Laves phase CsBi2 by r2SCAN meta-GGA -> enthalpy of formation -0.35 eV atom⁻¹
rhombohedral Al4C3 (space group R-3m), +3.6% shear strain between [0001] and [11-20] by HSE06 hybrid DFT -> lowest q = 0 optical phonon frequency ν_opt (minus sign if imaginary) 172.8 1/cm
NiCd3O4 (space group Pmmm, orthorhombic) by DFT-LDA -> maximum atom-resolved spin moment 1.396 μB
8H-ZnS (space group P63mc), at 3 GPa by r²SCAN+D4 -> atomic volume 18.7 Å³ per atom; vs experiment: ZnS (8-layer polytype, P63mc) at ambient pressure: volume 19.71 Å³/atom (diffraction)
Mg2Pd3In (space group R-3m, rhombohedral) by HSE06 hybrid DFT -> lowest q = 0 optical phonon frequency ν_opt (minus sign if imaginary) -37.17 1/cm
Sc2ZnIn (space group P4/mmm, tetragonal) by DFT-LDA -> enthalpy of formation -0.48 eV atom⁻¹
SrRh2P2 (space group P3221) by SevenNet-l3i5 (machine-learned potential) -> lowest q = 0 optical phonon frequency ν_opt (minus sign if imaginary) 86.07 1/cm
BaPb3Ga4O10 (space group P1, triclinic) by evGW@r²SCAN -> calculated lowest direct band-gap energy E_dir 4.076 eV
K4ICl7 (space group P1) by r2SCAN meta-GGA -> K0 11 GPa
LaInSe2 (space group Pmn21, orthorhombic) by GGA-PBEsol -> CBM effective mass 0.49 m0
YScIn2N4 (space group P4mm, tetragonal), +2% biaxial strain in the (001) plane, other dimensions held by GGA-PBEsol -> E_strain 11.79 meV/atom, average in-plane normal stress (+ tensile, − compressive) 7.012 GPa
CuAgCdGeS2Te2 (space group C2, monoclinic) by GW (G₀W₀@HSE06) -> calculated energy band gap 0.78 eV
Na2CuSbS4 (space group I-42m, tetragonal) by HSE06 hybrid DFT -> lowest q = 0 optical phonon frequency ν_opt (minus sign if imaginary) 69.87 1/cm
CaRhAlSi2 (space group I-4m2, tetragonal) by HSE06 hybrid DFT -> c33 238.9 GPa, c44 77.17 GPa, VRH Poisson's ratio 0.258, longitudinal acoustic velocity (polycrystalline average) 6.750 km/s, polycrystalline shear wave velocity 3.856 km/s, elastic-constant Debye temperature TD 497.4 K
Ag3SbS2TeSe (space group P1, triclinic) by PET-OMAD-S (machine-learned potential) -> K0 34 GPa
IrRhSn4 (space group P4/mmm, tetragonal) by DFT-LDA -> electronic density of states near the Fermi level (within about 0.2 eV) 0.403 states/eV per atom
YAP (yttrium monoaluminate), -2.4% biaxial strain in the (001) plane, other dimensions held by GGA-PBEsol -> low-frequency dielectric constant 15.6; vs experiment: unstrained YAlO3 (Pnma): static permittivity 16 (300 K, at 10 GHz)
LaNiGe (space group P4/nmm, tetragonal) by r2SCAN meta-GGA -> calculated energy band gap 0.00 eV
CuO (copper monoxide) (space group P42/mmc, tetragonal), -2.4% uniaxial strain along [100] by WC (remark: without LO-TO splitting) -> highest optical phonon frequency at Γ 544 1/cm; vs experiment: unstrained CuO (monoclinic (tenorite), C2/c): highest zone-centre phonon 625 cm⁻¹ (powder, 300 K, Raman spectroscopy)
Ba2SrRuSe6 (space group R-3, rhombohedral) by GGA-PBEsol -> c44 2.71 GPa, maximum atom-resolved spin moment 1.077 μB
In5NP3As (space group Imm2, orthorhombic), -2% uniaxial strain along [100] by GGA-PBEsol -> atomic volume 23.4 Å³ per atom
Na2In2SiGe3O12 (space group P1, triclinic) by GGA-PBEsol -> lowest q = 0 optical phonon frequency ν_opt (minus sign if imaginary) 82.74 1/cm, orientationally averaged electronic relative permittivity εr,∞ 3.463, directionally averaged long-wavelength refractive index 1.861
SrNiF6 (space group R-3m, rhombohedral), -1.5% biaxial strain in the (11-20) plane by GGA-PBEsol -> E_strain 1.987 meV/atom, average in-plane normal stress (+ tensile, − compressive) -1.839 GPa
KZrF5 (space group Immm, orthorhombic) by GGA-PBEsol (remark: without LO-TO splitting) -> highest optical phonon frequency at Γ 593 1/cm